{"formula": "Mo5InB5", "sg": "I-4m2", "case": "(001) surface", "xc": "learned potential, on a structure that it relaxed and DFT didn't", "oxygen adsorption energy predicted by a machine-learning interatomic potential on a structure optimised by the potential rather than by DFT [eV]": 0.86}
{"formula": "Ga2Hf5B8", "sg": "P-6m2", "xc": "DFT (r2SCAN)", "magnetization M [μB per atom]": 0.00}
{"formula": "Pd2S3", "sg": "Pmmn", "xc": "G0W0 with spin-orbit coupling", "calculated band gap Eg [eV]": 0.76}
{"formula": "VSrN2", "sg": "P4/nmm", "xc": "r²SCAN+rVV10", "average volume per atom [A^3/atom]": 13.7}
{"formula": "spinel In2CdSe4", "sg": "Fd-3m", "xc": "r²SCAN+rVV10", "average volume per atom [A^3/atom]": 26.4}
{"formula": "Pd5Ni", "sg": "P4/mmm", "xc": "DFT (r2SCAN)", "formation energy [eV atom⁻¹]": -0.01}
{"formula": "MoO2", "sg": "P63/mmc", "xc": "HSE06+D3", "calculated lowest direct bandgap [eV]": 2.32, "calculated fundamental gap including spin–orbit effects [eV]": 1.18, "ρ [g/cm^3]": 6.53, "experiment": "MoO2 (P21/c): density 6470 kg/m³ (298 K)"}
{"formula": "CoPt2", "sg": "R-3m", "xc": "DFT (r2SCAN)", "formation energy [eV atom⁻¹]": -0.10}
{"formula": "ordered Hf0.5Zr0.5NI0.5Br0.5", "sg": "Pm", "xc": "DFT (r2SCAN)", "shear modulus G [GPa]": 22, "E-modulus [GPa]": 52}
{"formula": "Ac3TlO", "sg": "Pm-3m", "case": "(221) surface", "xc": "r²SCAN+rVV10", "surface energy [J/m2]": 0.94}
{"formula": "Al4Ge9SiO26", "sg": "P1", "xc": "r²SCAN+rVV10", "magnetization M [μB per atom]": 0.00}
{"formula": "(H3O)6Sn2SbCl18·24H2O", "sg": "P-1", "xc": "hybrid DFT (HSE06)", "calculated band gap Eg [eV]": 1.01}
{"formula": "Au2Pt3La", "sg": "R3m", "xc": "DFT (LDA)", "K0 [GPa]": 189}
{"formula": "zinc blende ZnS", "sg": "F-43m", "xc": "r²SCAN+rVV10", "average volume per atom [A^3/atom]": 19.3, "experiment": "volume 19.09 Å³/atom (diffraction)"}
{"formula": "SnNb8Zr8Sb7", "sg": "P4mm", "xc": "DFT (r2SCAN)", "average volume per atom [A^3/atom]": 21.2}
{"formula": "In15GeIrSi7O40", "sg": "P1", "xc": "r²SCANh", "calculated band gap Eg [eV]": 1.87}